Calculated properties

Q: What does DFT (r2SCAN) give for monoclinic GeSi$_3$C$_3$Sn [Pm, no. 6] (under 2.5 GPa)?
A: The density of states within about 0.2 eV of the Fermi energy is 0.073 states/eV per atom.

Q: What does DFT (PBEsol) give for trigonal Ag$_3$CsO$_2$ [P$\bar{3}$m1, no. 164] (+1.6% biaxial strain parallel to (0001), zero out-of-plane strain)?
A: The strain energy is 1.647 meV atom⁻¹ and the mean in-plane normal stress in the tension-positive convention is 0.814 GPa.

Task: estimate the DFT (PBEsol) result for 2H delafossite cuprous aluminate (ε = -4.5% along [0001], all other strain components zero).
Answer: strain energy 41.99 meV atom⁻¹

Task: estimate the WC result for monoclinic GaAuO$_3$ [C2/c, no. 15].
Answer: effective mass of electrons 0.90 mₑ

Q: What does PET-OMat-S (machine-learned potential) give for orthorhombic CrGeTe$_2$ [Pnnm, no. 58]?
A: The average volume per atom is 25.9 Å³/atom.

Task: estimate the PBE+D3(BJ) result for triclinic ordered BeI$_{1.25}$Br$_{0.75}$ [P1, no. 1] (biaxially strained by -0.5% in the (001) plane).
Answer: effective mass of electrons 0.91 mₑ

Q: What does hybrid DFT (HSE06) give for cubic boron nitride (BN) [F$\bar{4}$3m, no. 216] (under 4.5 GPa)?
A: The calculated E$_g$ (direct) is 10.60 eV.
Experiment gives BN (hexagonal (layered), P63/mmc) a smallest direct gap of 6.42 eV (film, 300 K, photocurrent excitation spectroscopy).

Q: What does vdW-DF-cx give for rhombohedral MoSTe [R3m, no. 160] (+2.4% biaxial strain parallel to (0001), zero out-of-plane strain)?
A: The lowest optical-branch frequency at the BZ center (negative for an imaginary mode) is 160.7 cm⁻¹.

Task: estimate the SevenNet-l3i5 (machine-learned potential) result for trigonal NiCoFe [P3m1, no. 156] (ε_[0001] = -3%, uniaxial).
Answer: strain energy 9.579 meV atom⁻¹ and tension-positive uniaxial stress -8.456 GPa

Q: What does DFT (PBEsol) give for orthorhombic ordered Sn$_{0.5}$Si$_{1.5}$GeC [Pmm2, no. 25]?
A: The formation energy is 0.36 eV per atom.

Task: estimate the PET-OMat-S (machine-learned potential) result for rhombohedral Cr$_3$PO$_7$ [R3m, no. 160].
Answer: c$_{44}$ 48.23 GPa

Task: estimate the PET-OMAD-S (machine-learned potential) result for orthorhombic ordered AlSb$_{0.75}$As$_{0.25}$ [Amm2, no. 38] (biaxially strained by +0.8% in the (001) plane).
Answer: average volume per atom 27.7 Å³/atom

Q: What does DFT (r2SCAN) give for ScInN2 [R-3m] (at 4 GPa)?
A: The average volume per atom is 11.8 Å³/atom.

Q: What does DFT (LDA) give for spinel magnesium orthogermanate (biaxially strained by +1% in the (110) plane)?
A: The average volume per atom is 10.0 Å³/atom.
Experiment gives unstrained Mg2GeO4 (Fd-3m) a volume of 10.01 Å³/atom (diffraction).

Task: estimate the DFT (PBEsol) result for LiAgIn2Te4 [I-4].
Answer: average volume per atom 32.7 Å³/atom

Q: What does DFT (PBEsol) give for tetragonal V$_6$Na$_3$N$_{11}$ [P4bm, no. 100] (biaxially strained by +2.4% in the (100) plane)?
A: The harmonic average of the effective mass of holes over crystal directions is 1.778 mₑ, the strain energy is 4.491 meV atom⁻¹ and the mean in-plane normal stress in the tension-positive convention is 2.220 GPa.